SnSi5 (P31m, #157) by DFT (PBE) => lattice constant a 6.903 Å, lattice constant c 6.595 Å, density 3.162 g/cm³, mean distance to the nearest neighbour 2.402 Å
Rb6BiAs (P4/mmm, #123), at 6 GPa by DFT (PBEsol) => theoretical smallest direct gap 0.805 eV
GaSbTe3 (Immm, #71), at 4 GPa by DFT (PBE) (remark: doubtful) => density of states within about 0.2 eV of the Fermi level 0.344 states/eV per atom
HfN (hafnium mononitride) (P6_3/mmc, #194) by DFT (PBEsol) => density of states within about 0.2 eV of the Fermi level 0.256 states/eV per atom
Pt8Ge3Si (P-6m2, #187) by DFT (PBEsol) => formation energy -0.32 eV per atom
Hf2GeSiO8 (I-4, #82), -2% biaxial strain in the (100) plane by DFT (PBE) (remark: doubtful) => hole mass (harmonic mean over directions) 1.341 m_e, energy relative to the unstrained cell 9.822 meV/atom
WS2 (tungsten disulphide), 2D sheet, -0.75% uniaxial strain in its plane, at right angles to a shortest lattice vector by MACE-MPA-0 (machine-learned potential) => energy relative to the unstrained cell 0.412 meV/atom, uniaxial stress, positive in tension -0.582 N/m
InGaPAs (R3m), -1% biaxial strain in the (0001) plane by DFT (PBE) (remark: without LO-TO splitting) => highest zone-center phonon frequency 328 cm⁻¹
InGa2AsSb2 (Cm, #8), +2.4% uniaxial strain along [100], other dimensions held by MACE-MPA-0+D3(BJ) (machine-learned potential) => energy relative to the unstrained cell 4.723 meV/atom, uniaxial stress, positive in tension 2.162 GPa
Mg2SSe (P-4m2, #115), +1% biaxial strain in the (001) plane by HSE06 hybrid DFT => theoretical band gap 3.84 eV
wurtzite indium(III) phosphide by GFN1-xTB (tight binding) => shear modulus (Hill average) 25.51 GPa, Young's modulus (Hill average) 68.01 GPa, elastic constant C11 103.5 GPa, elastic constant C12 52.01 GPa, elastic constant C13 43.25 GPa, elastic constant C33 126.8 GPa [expt.: InP (F-43m): Young's modulus = 89 GPa; InP (zincblende, F-43m): shear modulus = 36.5 GPa (isotropic polycrystal average)]
HgCd2S2Se (P3m1, #156) by DFT (PBEsol) => lowest optical phonon at the zone centre (negative if imaginary) 27.29 cm⁻¹
Li2MgZrO4 (I-4m2, #119) by PET-MAD-S 1.6 (machine-learned potential) (remark: without LO-TO splitting) => highest zone-center phonon frequency 545 cm⁻¹
double perovskite Ba2CaTeO6, at 12 GPa by DFT (PBE) => static dielectric constant 15.4
MgZnSn2O6 (R3, #146) by PBE+D3 => volume 11.8 Å³ per atom
Ir3Ni3Cd8 (C2/m, #12), +2.4% biaxial strain in the (010) plane by DFT (PBE) => longest distance from Ni to its first shell of neighbours 3.184 Å, strain normal to the (010) plane -2.639 %
Ti3W3C5 (Cm, #8), +2.4% biaxial strain in the (001) plane, other dimensions held by optB88-vdW => density of states within about 0.4 eV of the Fermi level 0.385 states/eV per atom
ScInSi2O7 (C2), +3% uniaxial strain along [010] by DFT (PBE) => theoretical band gap 3.33 eV
V2Se3Te, 2D sheet by r2SCAN meta-GGA (remark: doubtful) => electron affinity 4.90 eV
HfSTe, 2D sheet, +2.25% biaxial strain in its plane by DFT (PBE) (remark: doubtful) => electron affinity 5.22 eV
TaW2Mo3 (Pm, #6) by PET-MAD-S 1.6 (machine-learned potential) => lowest optical phonon at the zone centre (negative if imaginary) 104.4 cm⁻¹
K2VNbO6 (P4/mmm, #123), at 10 GPa by DFT (PBEsol) => lattice constant a 3.844 Å, lattice constant c 7.626 Å, density 4.687 g/cm³, mean distance to the nearest neighbour 2.042 Å, mean distance from the V site to its 6 nearest neighbours 1.893 Å
zinc-blende boron phosphide, -1.5% uniaxial strain along [111] by r2SCAN meta-GGA => energy relative to the unstrained cell 3.583 meV/atom, uniaxial stress, positive in tension -6.623 GPa
trigonal LN by DFT (PBE) => volume 10.9 Å³ per atom [expt.: volume = 10.61 Å³/atom (293 K, diffraction)]